Calculated properties

cadmium(II) chloride (space group P-3m1); PBE+D3(BJ) (remark: without LO-TO splitting); highest phonon wavenumber at q = 0 (without LO–TO splitting): 222 cm^-1
La2NiZnSb4 (space group P-4m2), -2.4% biaxial strain in the (110) plane, other dimensions held; PBEsol; mean NN distance: 2.846 Å; distance from nickel to the closest atom in its first coordination shell: 2.633 Å; longest Ni–neighbour distance in the first coordination sphere: 2.633 Å
α-beryllium dichloride, uniaxial strain ∥ [001]: +4.5%; r2SCAN+D3(BJ); average electron effective mass: 0.65 m_0
zinc-blende indium(III) phosphide (space group F-43m), (001)-plane biaxial strain: +2%, cell clamped out of plane; WC; computed energy gap: 0.27 eV [observed: unstrained InP (zinc-blende, F-43m): band gap = 1.29 eV]
HfCs4GeCl12 (space group R-3m); PET-OMat-S (machine-learned potential); bulk modulus B_0: 9 GPa
FeLa2SiO6 (space group P4/mmm); MACE-MPA-0 (machine-learned potential); elastic tensor component C44: 43.47 GPa; ν (Hill average): 0.338; longitudinal wave velocity of the polycrystalline aggregate: 6.230 km s⁻¹; aggregate shear-wave velocity V_S: 3.083 km s⁻¹; Debye temperature Θ_D from the average sound velocity: 455.4 K
ZrWTe4 (space group P2/m); rev-vdW-DF2; N(E) within ~0.2 eV of E_F: 0.662 states/eV per atom
PbFe2SrO6 (space group P4/mmm); PBE; N(E) within ~0.2 eV of E_F: 0.210 states/eV per atom; spin polarization around the Fermi energy: -18.50 %; max. atomic spin moment m_s: 2.821 μB
Au2CaSi2 (space group I4/mmm), pressure: 6 GPa; PW91; N(E) within ~0.2 eV of E_F: 0.255 states/eV per atom
Pt2SnS6 (space group P-31m), (0001)-plane biaxial strain: +2%, cell clamped out of plane; PBE+D3(BJ); mean NN distance: 2.431 Å; distance from tin to the closest atom in its first coordination shell: 2.587 Å; longest Sn–neighbour distance in the first coordination sphere: 2.587 Å
CaPbTi2O6 (space group P4/mmm); MACE-MPA-0 (machine-learned potential); atomic volume: 12.2 A^3/atom
RuCoGeSi (space group P4mm), biaxially strained by -2% in the (110) plane; PBEsol; N(E) within ~0.2 eV of E_F: 0.715 states/eV per atom; mean Fermi velocity ⟨v_F⟩: 2.340 10⁵ m/s; elastic strain energy: 14.99 meV/atom; half-trace of the in-plane stress tensor (compression negative): -9.682 GPa
ordered W0.25Mo0.75Se2 (space group P-6m2), uniaxial strain ∥ [1-100]: -0.5%; PET-MAD-S 1.6+D3(BJ) (machine-learned potential); elastic strain energy: 0.248 meV/atom; uniaxial tensile stress (negative in compression): -0.799 GPa
cadmium(II) fluoride (space group P42/mnm), (001)-plane biaxial strain: +2.4%, cell clamped out of plane; PBE0@PBE; computed minimum direct band gap: 5.702 eV [observed: unstrained CdF2 (Fm-3m): smallest direct gap = 8.7 eV]
PdTa2Se6, sheet, uniaxially strained in-plane by +0.8%, normal to a shortest lattice vector; PBEsol; workfunction: 5.14 eV
Al3As2Sb (space group I-4m2), Imm2 ordered phase; SevenNet-l3i5 (machine-learned potential); atomic volume: 26.0 A^3/atom
β-trisilicon tetranitride (space group P63/m), P63 starting geometry; vdW-DF-cx (remark: doubtful: it includes the strain energy of another functional's geometry); ΔE relative to P31c: -3.37 meV/atom
dicopper antimonide (space group P4/nmm); PET-OMAD-S (machine-learned potential); atomic volume: 15.8 A^3/atom [observed: volume = 16.28 Å³/atom (diffraction)]
trisodium antimonate (space group P-43n), biaxially strained by +2% in the (111) plane; r2SCAN+rVV10; harmonic average of the effective mass of holes over crystal directions: 3.087 m_0
gold monoiodide (space group Cmcm); r²SCAN (remark: doubtful); mean Fermi velocity ⟨v_F⟩: 4.334 10⁵ m/s
cesium sodium indium chloride (space group P4/mmm), pressure: 8 GPa; PBEsol; average electron effective mass: 0.46 m_0
Al2CS (space group P3m1), biaxially strained by -1.6% in the (11-20) plane; PBEsol+D3 (remark: doubtful: the k-points may have missed a band edge, or a crossing of bands); average electron effective mass: 0.36 m_0
half-Heusler RuVSb; LDA+SOC; arithmetic mean of the Voigt and Reuss shear moduli: 50.12 GPa; Young's modulus (Voigt–Reuss–Hill average): 138.1 GPa; elastic tensor component C11: 264.6 GPa; elastic tensor component C12: 151.1 GPa; elastic tensor component C44: 46.11 GPa; ν (Hill average): 0.378
Mn2Si5 (space group P4/mmm); MACE-MPA-0 (machine-learned potential); atomic volume: 13.6 A^3/atom
Fe2Ca3O6 (space group I4/mmm); PBE+U; net spin moment: 0.00 μB/atom
Ga2AlN2Sb (space group I-4m2); PBE; mass density: 5.334 g/cm^3; mean NN distance: 2.131 Å; cell length a: 3.159 Å; cell length c: 19.73 Å; average distance from the N site to its 4 nearest neighbors: 1.948 Å
SiPBr (space group Ima2), uniaxial strain ∥ [001]: +1%; PET-OMAD-S+D3(BJ) (machine-learned potential); atomic volume: 24.1 A^3/atom
NiBe3CsF9 (space group P-6c2); r²SCAN; net spin moment: 0.14 μB/atom
HfAl2BaO6 (space group P4/mmm); PBEsol; atomic volume: 10.3 A^3/atom
Al4AgNiMn2 (space group Pmmm); r²SCAN; N(E) within ~0.2 eV of E_F: 0.445 states/eV per atom; spin polarization around the Fermi energy: 4.41 %; max. atomic spin moment m_s: 3.073 μB
chromium mononitride (space group Fm-3m), keeping the NbN lattice; LAK; net spin moment: 1.50 μB/atom
Ga2Cr3V3 (space group Pmm2); r²SCAN (remark: doubtful: it includes the strain energy of another functional's geometry); formation energy from the elements: -0.05 eV/atom